Simulation summary

Task: estimate the EAM (force field) result for the Fe-Co-Pt compound FeCo6Pt [P4/mmm, #123].
Answer: elastic constant C44 99.20 GPa, Poisson's ratio (Hill average) 0.369, longitudinal speed of sound in a polycrystal 4.714 km/s, transverse speed of sound in a polycrystal 2.148 km/s and elastic Debye temperature 319.4 K

Q: What does AM05 give for strontium cadmium arsenide (SrCd2As2) [P-3m1, #164]?
A: The volume is 25.3 Å³/atom.

Q: What does r²SCAN+rVV10 give for W2SSeTe2 [P3m1, #156] (remark: doubtful)?
A: The mean electron effective mass is 0.50 m_e.

Task: estimate the PET-OMAD-S (machine-learned potential) result for an atomically thin sheet of diantimony tritelluride (Sb2Te3).
Answer: mean in-plane Young's modulus of the sheet 40.33 N/m

Q: What does PET-OMAD-S (machine-learned potential) give for SrHfSb2Te2 [P4mm, #99]?
A: The lowest optical phonon at the zone centre (negative if imaginary) is 52.53 cm⁻¹.

Task: estimate the DFT-r2SCAN result for lead germanide (Pb5Ge11) [P3m1, #156] (on the lattice of Sn5Ge11).
Answer: calculated band gap 0.00 eV

Task: estimate the DFT-PBEsol result for barium zirconium tin oxide (Ba2ZrSnO6) [P4/mmm, #123] (at 4 GPa).
Answer: calculated smallest direct gap 3.784 eV
In experiments on BaZr0.5Sn0.5O3 (alloy, Pm-3m) at ambient pressure, the band gap is 4.2 eV (UV-vis diffuse reflectance at room temperature).

Task: estimate the SevenNet-l3i5 (machine-learned potential) result for cubic perovskite BaNbO3.
Answer: bulk modulus 167 GPa